Crystal  Symmetry  Case  expt.  Functional  Remark  Result
rhombohedral Al3 Ga5 N4 P4  R3m  As-on-N substitution (As_{N}) (site 2 of 4), 1 in 12  -  DFT (PBEsol)  -  substitutional energy 0.33 eV
BaCaRu2O8  P-1  N substituting for O (4-fold site), 1 in 24  -  SevenNet-0 (machine-learned potential)  -  substitutional energy 2.45 eV
hexagonal Al1 Cu3  P6₃/mmc  neutral Al antisite on the Cu site (Al_{Cu}), 24-atom cell  -  HISS  -  electronic DOS in a window of about ±0.4 eV centered on the Fermi energy 0.222 states/eV per atom
tetragonal Ag4 Ti1(100) slab  I4/m  6.4 Å film  -  vdW-DF-cx  doubtful: it includes the strain energy of another functional's geometry  surface energy 2.01 J/m^2
As1 In1 S3  -  2D sheet  -  DFT (PBEsol)  -  CBM depth below vacuum 4.69 eV
tetragonal Au1 Nb1 Ti1  P4/nmm  neutral Au antisite on the Ti site (Au_{Ti}), 24-atom cell, from the pure elements  -  hybrid DFT (HSE06)  doubtful: it includes the strain energy of another functional's geometry  formation energy 0.96 eV
Nb  P63/mmc  (10-10) surface, 14.1 Å film  -  r2SCAN+rVV10  -  electronic DOS in a window of about ±0.2 eV centered on the Fermi energy 0.984 states/eV per atom
trigonal As1 Ca1 Mg2 Sb1  P3m1  -  -  r2SCAN+rVV10  -  computed smallest valence-to-conduction band gap at the same k-point 1.605 eV
monoclinic Ni1 S2  P2₁/c  2D sheet, 1 layer  -  HISS  -  CBM depth below vacuum 3.55 eV
orthorhombic Al8 Cu1 Ru3(010) slab  Immm  4.2 Å film  -  DFT (r2SCAN)  -  surface energy 1.74 J/m^2
Cu7Sn  Fm-3m  Bi substituting for Sn, 1 in 4  -  hybrid DFT (HSE06)  doubtful: it includes the strain energy of another functional's geometry  substitutional energy 1.06 eV
rhombohedral Ho1 Se2 Tl1  R3̄m  -  -  HISS  doubtful  computed bandgap energy 1.64 eV
KAgSe  P4/nmm  neutral Ag vacancy, 24-atom cell, from the pure elements  -  DFT (r2SCAN)  -  formation energy 0.73 eV
V2Ni3  Cmcm  -  -  DFT (PBEsol)  -  electronic DOS in a window of about ±0.2 eV centered on the Fermi energy 1.097 states/eV per atom; spin polarization near EF -5.89 %; largest atomic spin magnetic moment 0.442 μB
MgSc2Zn  P4/mmm  neutral Sc-on-Zn antisite, 32-atom cell, from the pure elements  -  DFT (r2SCAN)  -  formation energy 1.47 eV
tetragonal Ir1 Rh1 W2  I4/mmm  neutral W antisite on the Rh site (W_{Rh}), 32-atom cell, from the pure elements  -  hybrid DFT (HSE06)  doubtful: it includes the strain energy of another functional's geometry  formation energy 2.00 eV
monoclinic As1 Ge1 La4 S2  P2/m  neutral As antisite on the S site (As_{S}) (site 1 of 2), 32-atom cell, from the pure elements  -  DFT (LDA)  doubtful: it includes the strain energy of another functional's geometry  formation energy 1.49 eV
Lu2O2Se  P-3m1  (11-20) surface, 5.6 Å film  -  TM  -  CBM depth below vacuum 2.75 eV
V2Pd2C  R-3m  (10-11) surface, 4.9 Å film  -  DFT (r2SCAN)  -  surface energy 2.05 J/m^2
rhombohedral Be2 S3 Se2 Zn3  R3m  neutral Zn vacancy (V_{Zn}) (next to 3 S and 1 Se), 70-atom cell  -  r2SCAN+rVV10  doubtful: the moment doesn't fit the electron count, so bands are partly filled on this k-mesh  net spin magnetization integrated over the cell 1 μB; largest atomic spin magnetic moment 0.082 μB
Sn3O4  P21/c  Ga substituting for Sn (3-fold site), 1 in 12  -  HSE12s  doubtful: differences from other cells or methods may come from unequal k-meshes, smearings or other settings  largest atomic spin magnetic moment 0.089 μB
tetragonal Cu2 Mn1 S4 Si1  I4̄2m  -  Cu2 Mn1 S4 Si1 (Pmn21): ordered moment = 4.1 μB (for Mn, give or take 0.1, at 2 K, by neutron diffraction, on a powder)  WC  -  largest atomic spin magnetic moment 4.051 μB
O1 Sb1 Se1  -  S-on-Sb substitution (S_{Sb}) in a sheet, 1 in 10  -  mBEEF  doubtful  CBM depth below vacuum 4.60 eV
Hf1 In1 Pt1 Rh1  -  (100)-oriented slab, about 8 Å thick  -  hybrid DFT (HSE06)  -  electronic DOS in a window of about ±0.2 eV centered on the Fermi energy 0.482 states/eV per atom